DFT results

HSE06 run on TlTaF6 (R-3) (remark: without LO-TO splitting) finished: highest optical phonon frequency at Γ = 693 cm-1
HSE06 run on alpha-Bi2O2(SeO3) (remark: without LO-TO splitting) finished: highest optical phonon frequency at Γ = 849 cm-1
LDA run on La (R-3m) finished: density ρ = 7.18 g/cm^3, N(EF) = 1.39 per eV per atom [experimental value: La (P63/mmc): density 6.145 g/cm³ (at STP)]
HSE06 run on MgZr2N2I4 (C2/m) finished: theoretical E_gap = 2.93 eV
HSE06 run on PN (phosphorus mononitride) (Pnma) finished: V/N = 15.5 Å³ per atom
derived from G₀W₀@r²SCAN run on AlOI (aluminum oxide iodide) (Pca21), gap: G0W0, wavelength: 230, thickness: 500 finished: theoretical G₀W₀ quasiparticle band gap = 4.25 eV
PBEsol run on LiCaPd2Sb2 (P-3m1) finished: ξ_clean = 157 nm, product λ⟨ω²⟩ of EPC constant and mean square phonon frequency = 98 meV², Fermi-surface variation of the superconducting energy gap Δ = 68 %, λL (clean limit) = 52 nm, ωln = 6.7 meV
r²SCAN+rVV10 run on AcGaO (R-3m) finished: density ρ = 7.97 g/cm^3, energy above the convex hull of competing phases = 42 meV/atom, E_coh = 5.52 eV per atom, N(EF) = 0.22 per eV per atom
optB86b-vdW run on Tl5BiGe2I12 (R3) finished: heat of formation = -0.46 eV per atom
HSE06 run on Sr2AgBiSe4 (Cmmm) finished: theoretical E_gap = 1.07 eV
r²SCAN+rVV10 run on CuScO3 (P63/mmc) finished: heat of formation = -2.13 eV per atom
HSE06 run on Ca3Bi2Ge3O12 (Ia-3d) finished: theoretical minimum direct energy gap = 4.09 eV
r²SCAN+U run on CuCrO2 (copper(I) chromite) (I41/amd) finished: minimum splitting between the top two valence bands near the VBM = 0.01 eV, hole effective mass in the lightest direction = 4.75 m_0, mh* along the heaviest direction = 6.55 m_0, energy separation between the highest and second-highest valence bands at the VBM k-point = 0.24 eV, energy separation between the CBM and the opposite-spin conduction band edge = 0.00 eV, energy separation between the VBM and the opposite-spin valence band edge = 0.00 eV
HSE06 run on CuScO2 (copper scandium oxide) (R-3m) finished: theoretical E_gap = 2.81 eV [experimental value: optical gap 3.88 eV (3-layer polytype, powder, UV-vis absorption spectra)]
r²SCAN with the coupling to phonons run on Y3Sc6Tl2PbC3 (C2/m) finished: r2SCAN Sommerfeld coefficient = 13.01 mJ/(mol K²)
r²SCAN+rVV10 run on K2Pd3Te4 (R-3m) finished: εs = 11.7
phonons alone in r²SCAN, at 300 K run on rock-salt ZrN (Fm-3m) finished: r2SCAN electron mean free path at 300 K = 4.8 nm
r²SCAN+rVV10, for the best-conducting or the mean polarisation run on Li2TlBi2 (I4mm) finished: lowest plasmon resonance energy (max-conductivity or avg. polarization) = 11.52 eV
r²SCAN+rVV10 run on Na2SnAs2 (Pna21) finished: theoretical E_gap = 1.06 eV
r²SCAN run on ThOCl (P4/nmm) finished: heat of formation = -2.94 eV per atom
r²SCAN+rVV10 run on RaPdH2 (P4/mbm) finished: heat of formation = -0.52 eV per atom
r²SCAN run on La2NiGa10 (I4/mmm) finished: magnetic moment per atom = 0.00 μ_B/atom
r²SCAN run on LiPdAl2 (Fm-3m) finished: transparency bandwidth above the lowest plasmon energy = 0.00 eV, width of the energy window where the principal components of Re ε differ in sign = 0.00 eV, C* value in CIELAB colour space = 27, L* = 57, a* (redness/greenness) = 8, b* component in CIE L*a*b* color space = -26
r²SCAN, of the electrons alone, at long wavelengths run on CdZrF6 (R-3) finished: birefringence Δn = 0.029, index of refraction = 1.520
r²SCAN run on Ti2BeAlB (Amm2) finished: electrical resistivity of a square nanowire 8 nm wide at 300 K (r2SCAN) = 26.7 μΩ-cm
r²SCAN+rVV10 run on Pd2BiTe (P-6m2) finished: V/N = 21.9 Å³ per atom
r²SCAN+rVV10 with independent particles and HSE06's gap, where absorption reaches 1 per μm run on Li2CaTeI2 (I4/mmm) finished: photon energy at which the absorption coefficient reaches 1 μm⁻¹ = 3.17 eV
r²SCAN+rVV10 run on CsBr2Cl (caesium dibromochloride) (R3m) finished: magnetic moment per atom = 0.00 μ_B/atom
HSE06+D3 run on SnS (stannous sulfide) (Pnma) finished: theoretical minimum direct energy gap = 1.21 eV, theoretical band gap with SOC = 0.90 eV, density ρ = 5.43 g/cm^3, energy above the convex hull of competing phases = -102 meV/atom [experimental value: smallest direct gap 1.3 eV (orthorhombic), band gap 1.1 eV, density 5.197 g/cm³ (herzenbergite, calculated from X-ray cell)]
r²SCAN, for the best-conducting or the mean polarisation run on TaSi2 (tantalum disilicide) (I4/mmm) (remark: above a zero of ε1 at 1.40 eV that is too damped to count) finished: lowest plasmon resonance energy (max-conductivity or avg. polarization) = 20.82 eV
r²SCAN run on Sc3PbN (Pm-3m) finished: r2SCAN electron-phonon resistivity at 300 K in the lowest-resistivity direction = 37.26 μΩ-cm, resistivity anisotropy ρ_max/ρ_min (r2SCAN) = 1, Ziman resistivity ρe-ph at T = 77 K (r²SCAN) = 4.40 μΩ-cm, phonon-limited (1/ρ)(dρ/dT) at T = 300 K from r2SCAN = 0.39 % per K, τ_Drude (300 K, r2SCAN) = 10.2 fs, ħω_p (r²SCAN) = 3.59 eV
HSE06, on the structure from r²SCAN run on HgGaF4 (P-1) finished: high-frequency dielectric constant (HSE06) = 2.63